Compound & Symmetry & Functional & Computed band gap [eV] & lab value \\
\hline
HfTa$_{2}$O$_{7}$ & Pa-3 & HISS & 6.7 & - \\
MgRuSn & Pmmm & r2SCAN+SOC & 0.0 & - \\
K$_{2}$TeBr$_{3}$Cl$_{3}$ & Cm & PBEsol+D3(BJ) & 2.0 & - \\
V & Fddd & LDA (VWN) & 0.0 & V (Im-3m): band gap = 0 eV (a metal, no gap) \\